According to DFT-PBEsol, Sr2SnTiO6 (space group Fm-3m) has a cell length a of 7.955 Å, a density ρ of 5.776 g/cm³, a mean distance to the closest neighbouring atom of 2.127 Å, a minimum first-shell coordination distance d_min of Ti of 1.944 Å and a distance from Ti to its farthest first-shell neighbor of 1.944 Å.
According to r2SCAN+D3(BJ), SiPCl (space group No. 1) has a cell length a of 5.431 Å, a b of 5.433 Å, a c-axis length of 6.170 Å, a density ρ of 1.995 g/cm³, a mean distance to the closest neighbouring atom of 2.076 Å and a minimum first-shell coordination distance d_min of Si of 2.051 Å.
According to PBE+D3(BJ), NaAuClI (space group No. 25) has a cell length a of 4.544 Å, a b of 5.064 Å, a c-axis length of 4.613 Å, a density ρ of 5.980 g/cm³ and a mean distance to the closest neighbouring atom of 2.660 Å.
At the DFT-PBEsol level, MnZrO3 (space group R-3) shows a cell length a of 5.394 Å, a c-axis length of 14.24 Å, a density ρ of 5.391 g/cm³ and a mean distance to the closest neighbouring atom of 2.053 Å.
At the DFT-PBEsol level, MnTe (space group No. 194) (under 1 GPa) shows a cell length a of 3.957 Å, a c-axis length of 6.184 Å, a density ρ of 7.229 g/cm³, a mean distance to the closest neighbouring atom of 2.759 Å, a minimum first-shell coordination distance d_min of Mn of 2.759 Å and a distance from Mn to its farthest first-shell neighbor of 3.092 Å. In the lab, MnTe (P63/mmc) at ambient pressure shows a = 4.155, c = 6.711 Å (diffraction). In the lab, MnTe (hexagonal, P63/mmc) at ambient pressure shows a density of 6 g/cm³ (298 K).
At the PBE+U level, La3Co5GeO14 (space group P1) shows a cell length a of 5.197 Å, a b of 8.184 Å and a c-axis length of 8.266 Å.
At the DFT-PBE level, YVB₄ (space group No. 55) shows a cell length a of 6.006 Å, a b of 11.63 Å and a c-axis length of 3.444 Å.
According to DFT (LDA), TiTaCo₆ (space group No. 123) has a cell length a of 3.531 Å, a c-axis length of 7.031 Å, a density ρ of 11.04 g/cm³, a mean distance to the closest neighbouring atom of 2.474 Å, a minimum first-shell coordination distance d_min of Ti of 2.467 Å and a distance from Ti to its farthest first-shell neighbor of 2.496 Å.
According to DFT-PBEsol, KTi₂CP (space group No. 99) has a cell length a of 4.030 Å, a c-axis length of 6.613 Å, a density ρ of 2.750 g/cm³ and a mean distance to the closest neighbouring atom of 2.309 Å.
At the DFT-PBE level, hexagonal Li₃P (space group No. 194) ((112̄0) plane strained biaxially by +0.5%) shows a cell length a of 4.260 Å, a c-axis length of 7.621 Å, a density ρ of 1.441 g/cm³, a mean distance to the closest neighbouring atom of 2.492 Å, a minimum first-shell coordination distance d_min of Li of 2.453 Å and a distance from Li to its farthest first-shell neighbor of 2.776 Å. Experiment gives unstrained Li3P (Na3As type, P63/mmc) a = 4.273, c = 7.595 Å and a density of 1.43 g/cm³ (298 K).
According to rev-vdW-DF2, Sn₂MgO₃ (space group No. 129) has a cell length a of 3.916 Å, a c-axis length of 13.79 Å, a density ρ of 4.864 g/cm³, a mean distance to the closest neighbouring atom of 2.165 Å, a minimum first-shell coordination distance d_min of Mg of 1.965 Å and a distance from Mg to its farthest first-shell neighbor of 1.965 Å.
At the DFT-r2SCAN level, Zr₄Al₃C₆ (space group No. 194) (-3% [0001] uniaxial strain) shows a cell length a of 3.367 Å, a c-axis length of 32.05 Å, a density ρ of 5.466 g/cm³, a mean distance to the closest neighbouring atom of 2.156 Å, a minimum first-shell coordination distance d_min of C of 1.943 Å and a distance from C to its farthest first-shell neighbor of 2.386 Å.
At the DFT-PBEsol level, Mn₂As (space group No. 129) (-1.2% [110] uniaxial strain) shows a cell length a of 3.527 Å, a c-axis length of 6.273 Å, a density ρ of 7.868 g/cm³, a mean distance to the closest neighbouring atom of 2.403 Å, a minimum first-shell coordination distance d_min of Mn of 2.397 Å and a distance from Mn to its farthest first-shell neighbor of 3.102 Å. Experimentally, unstrained Mn2As (C38 type, P4/nmm) has a = 3.77, c = 6.28 Å.
At the DFT-PBEsol level, MoAg (space group P21/m) shows a cell length a of 2.696 Å, a b of 4.094 Å, a c-axis length of 5.812 Å, a density ρ of 10.58 g/cm³, a mean distance to the closest neighbouring atom of 2.631 Å and a lattice angle β of the conventional cell of 94.60 deg.
At the PBE+U level, TlS2VO8 (space group P-1) shows a cell length a of 4.981 Å, a b of 4.988 Å and a c-axis length of 8.399 Å.
At the DFT-PBE level, ordered Sn₀.₅Si₀.₅O₂ (space group No. 5) (under 1.5 GPa) shows a cell length a of 5.146 Å, a b of 9.314 Å, a c-axis length of 8.702 Å, a density ρ of 3.357 g/cm³, a mean distance to the closest neighbouring atom of 1.705 Å and a minimum first-shell coordination distance d_min of Si of 1.619 Å.